At the GGA-PBEsol level, GaIn3As4 (P-4m2) (with the lattice vectors of In3GaP4) shows a mean distance to the nearest neighbour of 2.481 Å and a mean distance from the As site to its 4 nearest neighbours of 2.499 Å. According to LDA, C15 ZrZn2 (Fd-3m) (-2% uniaxial strain along [001]) has a density of states within about 0.2 eV of the Fermi level of 1.188 states/eV per atom, an energy relative to the unstrained cell of 3.093 meV/atom and a uniaxial stress, positive in tension of -3.369 GPa. According to GGA-PBE, B2 NiAl (Pm-3m) has a density of states within about 0.2 eV of the Fermi level of 0.425 states/eV per atom, a mean Fermi velocity of 7.255 10⁵ m/s, a shear modulus (Hill average) of 71.77 GPa, a Young's modulus (Hill average) of 187.2 GPa, an elastic constant C11 of 204.8 GPa and an elastic constant C12 of 136.4 GPa. Experiment gives it a shear modulus of 76 GPa, a Young's modulus of 184 GPa (B2, 298 K), a C11 of 204.6 GPa (single crystal) and a C12 of 137 GPa. At the GGA-PBEsol level, L12 Au3Ag (Pm-3m) shows an energy of formation of -0.05 eV/atom. At the SCAN level, zinc-blende aluminum phosphide (-1.5% equibiaxial strain in (001)) shows an energy relative to the unstrained cell of 4.159 meV/atom and a mean in-plane stress, positive in tension of -2.206 GPa. At the SCAN level, aluminum thiophosphate (I-4) (remark: doubtful) shows a hole mass (harmonic mean over directions) of 1.025 m_e. At the PBE+D3 level, gallium arsenide (at 6 gigapascals) shows a calculated band gap of 0.80 eV. When GaAs (cubic, F-43m) at ambient pressure is measured, the band gap is 1.4 eV (298 K). At the GW (G0W0@PBE) level, CuAu-ordered AlGaN2 (P-4m2) (+0.8% equibiaxial strain in (001)) shows a calculated band gap of 4.27 eV. At the GGA-PBEsol level, AlZr2HfN4 (I-4m2) shows an energy of formation of -1.63 eV/atom. At the PET-OMAD-S (machine-learned potential) level, TaMo (Pm-3m) shows a shear modulus (Hill average) of 53.22 GPa, a Young's modulus (Hill average) of 147.5 GPa, a highest zone-centre vibration of the computed cell of 226.4 cm⁻¹, an energy of mixing from Mo and Ta in the Im-3m structure of -171.0 meV/atom, a Poisson's ratio (Hill average) of 0.386 and a longitudinal speed of sound in a polycrystal of 4.503 km/s. At the LDA level, cadmium telluride (+3% equibiaxial strain in (001)) shows an energy relative to the unstrained cell of 7.486 meV/atom and a mean in-plane stress, positive in tension of 1.239 GPa. At the PET-MAD-S 1.6 (machine-learned potential) level, WSiC2 (P3m1) shows a lowest optical phonon at the zone centre (negative if imaginary) of 169.6 cm⁻¹. According to PBE0@PBE, ZrSiC2 (R3m) (at 5 gigapascals) has a calculated smallest direct gap of 2.442 eV. At the WC level, Ag (Fm-3m) shows a volume of 16.8 Å³/atom. When it is measured, the volume is 17.05 Å³/atom (293 K, diffraction). According to GGA-PBE, Al2GaAs2Sb (I-4m2) has a calculated band gap of 0.77 eV. At the GGA-PBEsol level, GeSiC2 (P-4m2) (under uniaxial strain of -1% in the [001] direction) shows an elastic constant C13 of 134.7 GPa, an elastic constant C33 of 345.8 GPa, an elastic constant C44 of 215.9 GPa, an energy relative to the unstrained cell of 1.019 meV/atom, a uniaxial stress, positive in tension of -2.781 GPa and a Poisson's ratio (Hill average) of 0.182. According to GGA-PBEsol, rhombohedral lanthanum aluminate (at 3 gigapascals) (remark: without LO-TO splitting) has a top optical phonon of 773 cm-1. According to RPBE, Na (P63/mmc) has a volume of 39.4 Å³/atom. Measurements on Na (P63/mmc) find a volume of 37.81 Å³/atom (5 K, diffraction). At the GGA-PBEsol level, W5Ti3 (R32) shows a lowest optical phonon at the zone centre (negative if imaginary) of 92.62 cm⁻¹, a resistivity from phonons at 300 K (in the basal plane) of 137.6 μΩ cm, a resistivity from phonons at 300 K (along c) of 140.1 μΩ cm, an electron-phonon coupling constant λ of 0.623 and an electrons' mean free path at 300 K of 1.535 nm. At the GGA-PBEsol level, AlGaP2 (P-4m2) (+1.2% equibiaxial strain in (110)) (remark: doubtful) shows a mean in-plane stress, positive in tension of 1.357 GPa. At the optB88-vdW level, rhombohedral potassium niobate (R3m) (at 2 gigapascals) (remark: doubtful) shows a hole mass (harmonic mean over directions) of 1.724 m_e. According to MACE-MPA-0 (machine-learned potential), CuRu3 (P-6m2) has a lowest optical phonon at the zone centre (negative if imaginary) of 104.6 cm⁻¹. According to LDA, lithium fluoride has a volume of 7.5 Å³/atom. Measurements on it find a volume of 8.17 Å³/atom (diffraction). According to r²SCAN, TiTaCo6 (P-6m2) has an elastic constant C33 of 485.8 GPa, an elastic constant C44 of 115.0 GPa, a Poisson's ratio (Hill average) of 0.286, a longitudinal speed of sound in a polycrystal of 6.321 km/s, a transverse speed of sound in a polycrystal of 3.460 km/s and an elastic Debye temperature of 510.0 K. At the LDA level, Al3S2 (R32) shows a volume of 23.4 Å³/atom. According to optB88-vdW, RbLuS2 (R-3m) has a volume of 26.2 Å³/atom. Experimentally, it has a volume of 26.25 Å³/atom (293 K, diffraction). According to optB88-vdW, BaAlSi (P-6m2) has a density of states within about 0.2 eV of the Fermi level of 0.544 states/eV per atom and a mean Fermi velocity of 4.431 10⁵ m/s. According to GGA-PBEsol, SiC (P3m1) (+1.5% biaxial strain in the (0001) plane, other dimensions held) has a mean distance to the nearest neighbour of 1.808 Å, a shortest distance from C to its first shell of neighbours of 1.613 Å and a longest distance from C to its first shell of neighbours of 1.912 Å. According to LAK, ZrTaC2 (P4/mmm) (remark: doubtful: it includes the strain energy of another functional's geometry) has an energy of mixing from ZrC and TaC in the Fm-3m structure of -2.132 meV/atom. At the r²SCAN level, hcp Mg (P63/mmc) (+1.5% biaxial strain in the (0001) plane) shows a resistivity times mean free path, ρλ (in the basal plane) of 10.80 10⁻¹⁶ Ω m², a resistivity times mean free path, ρλ (along c) of 10.28 10⁻¹⁶ Ω m² and a mean in-plane stress, positive in tension of 1.240 GPa. At the GGA-PBEsol level, Al2RhIr (P3m1) shows an energy of formation of -0.32 eV/atom. At the GGA-PBEsol level, NiLuSb (F-43m) (with the lattice vectors of TiNiSb) shows a mean distance to the nearest neighbour of 2.543 Å and a mean distance from the Lu site to its 4 nearest neighbours of 2.543 Å.